zinc blende GaN by PET-OMat-S (machine-learned potential) → Vickers hardness (empirical estimate) 16.01 GPa, longitudinal speed of sound in a polycrystal 7.204 km/s, transverse speed of sound in a polycrystal 4.235 km/s, elastic Debye temperature 614.6 K [measured: Knoop hardness 1830 kgf/mm², or 17.95 GPa (zincblende); GaN (P63mc): transverse speed of sound 4.444 km/s (single crystal, average of measured single-crystal elastic constants); GaN (wurtzite, P63mc): longitudinal speed of sound 8 km/s, Debye temperature 600 K]
Al3As2Sb (P3m1), +0.75% uniaxial strain along [0001] by GW (G₀W₀@PBE) → theoretical band gap 1.23 eV
O8 Si3 Ti1 (P3m1, trigonal) by DFT-PBE → theoretical smallest direct gap 4.385 eV
Nb1 Ni1 O4 (Immm, orthorhombic), same cell size and shape as FeNbO$_{4}$ by DFT (r2SCAN) → net magnetic moment 0.00 μB per atom
C1 Si1 (Pmma, orthorhombic) by GFN1-xTB (tight binding) → volume 11.6 Å³ per atom [measured: C1 Si1 (R3m): volume 10.35 Å³/atom (diffraction)]
Si4 Ti3 V1 (Pmmm, orthorhombic) by DFT-PBEsol → formation energy -0.55 eV per atom
In2PSb (R3m), -2.4% uniaxial strain along [1-100] by SevenNet-l3i5 (machine-learned potential) → volume 31.3 Å³ per atom
L10 NiPt (P4/mmm, tetragonal) by SevenNet-0 (machine-learned potential) → energy relative to the CuPt type structure -80.88 meV/atom
S6 Se1 Zn7 (Imm2, orthorhombic), -1.5% (001) biaxial strain by DFT (LDA) → mean electron effective mass 0.16 electron masses
Zn2SeTe (P3m1) by DFT (LDA) → mean electron effective mass 0.09 electron masses
HfTiO4 (Pmn21) by PET-OMat-S (machine-learned potential) → volume 11.7 Å³ per atom
rutile GeO$_{2}$ by DFT-PBE (remark: without LO-TO splitting) → highest zone-center phonon frequency 786 cm⁻¹ [measured: highest zone-centre phonon 870 cm⁻¹ (rutile, single crystal, nonpolarized backscattering Raman)]